First-principles data

HgCoC4N4Se4 (I-4) | r2SCAN | largest atomic spin magnetic moment: 2.547 μ_B
PuSb (P63/mmc) | HSE06 | magnetic moment: 2.5 μB/atom [experiment: PuSb (Fm-3m): saturation moment per atom = 0.335 μB (magnetization along the easy [100] axis)]
Co7Ge (Fm-3m) | SevenNet-l3i5 (machine-learned potential) | frequency of the lowest Γ-point optical mode (negative values denote imaginary frequencies): 76.34 cm-1
C2N2Se2 (P212121) | MN12-SX | theoretical band-gap energy: 3.4 eV
AuPd5 (C2/m), at 16 GPa | PBEsol+DMFT | largest lasting magnetic moment of any d shell in the paramagnetic regime: 0.129 μ_B | maximum instantaneous local moment of a d shell: 0.732 μ_B | quasiparticle mass renormalisation: 1.206
CuNbO3 (C2/m), +0.5% uniaxial strain along [001] | PBEsol | volume: 14 Å³/atom [experiment: unstrained CuNbO3 (C2/m): volume = 13.54 Å³/atom (diffraction)]
Fe2PtPdNi4 (P4/mmm) | PBEsol | volume: 12 Å³/atom
V4CrS4 (I4/m) | BLYP (remark: doubtful: it includes the strain energy of another functional's geometry) | enthalpy of formation: -0.8 eV/atom
Hf2Mg2C (R-3m) | r2SCAN (remark: without LO-TO splitting) | top zone-centre optical mode: 602 cm-1
YTiF6 (Fm-3m), -0.5% biaxial strain in the (110) plane | r2SCAN | largest atomic spin magnetic moment: 0.900 μ_B
HgZnSSe (R3m) | PBEsol (remark: doubtful: the gap is so narrow that the bands may be inverted) | directionally averaged hole effective mass (harmonic mean): 0.078 m0
SrPbHf2O6 (Imm2), +1.5% biaxial strain in the (100) plane | MACE-MPA-0 (machine-learned potential) | volume: 14 Å³/atom
Au3CoIn2 (P3m1) | r2SCAN (remark: doubtful: it includes the strain energy of another functional's geometry) | enthalpy of formation: 0.1 eV/atom
SrPtGa2Si (I4mm), at 2.5 GPa | r2SCAN | a: 4.266 angstrom | unit-cell parameter c: 10.58 angstrom | calculated density: 7.767 g/cc | ⟨d_NN⟩: 2.595 angstrom | minimum first-shell coordination distance d_min of Si: 2.374 angstrom | longest Si–X distance (X = first-shell neighbor): 2.649 angstrom
Fe5Co2Sn (I4/mmm) | LDA | magnetic moment: 1.9 μB/atom
Ti3Nb2V2N7 (R3m), +2.25% biaxial strain in the (0001) plane | PET-MAD-S 1.6 (machine-learned potential) | strain energy per atom: 10.23 meV/atom | mean biaxial stress (tension positive): 7.772 GPa
MgSn5O6 (P4mm), -1% biaxial strain in the (001) plane | r2SCAN+D3(BJ) | a: 3.782 angstrom | unit-cell parameter c: 14.35 angstrom | calculated density: 5.776 g/cc | ⟨d_NN⟩: 2.143 angstrom | minimum first-shell coordination distance d_min of Mg: 1.951 angstrom | longest Mg–X distance (X = first-shell neighbor): 1.951 angstrom
CClF3 (Cmc21), at 4 GPa | LDA | theoretical E_g (direct): 6.771 eV
MnFe2CoNi2 (Pmmm) | PBEsol (remark: doubtful) | N(E) within ~0.2 eV of E_F: 1.119 states/eV per atom
Ga4AlAs2Sb3 (Imm2) | CAM-B3LYP | theoretical band-gap energy: 3.5 eV
Sr4MgZn3 (I41/amd) | r2SCAN | volume: 31 Å³/atom
Os4O5 (Cmcm) | PBEsol | Debye temperature (elastic): 352.3 K
CrRuPd6 (P4/mmm) | PET-OMat-S (machine-learned potential) | elastic modulus C44: 88.52 GPa | Poisson's ratio (Voigt–Reuss–Hill average): 0.283 | speed of sound (longitudinal, polycrystalline): 4.420 km s⁻¹ | transverse acoustic velocity v_T in polycrystalline form: 2.432 km s⁻¹ | Debye temperature (elastic): 328.4 K
MgCdZnSe3 (P63mc) | TASK | electron effective mass: 0.19 m0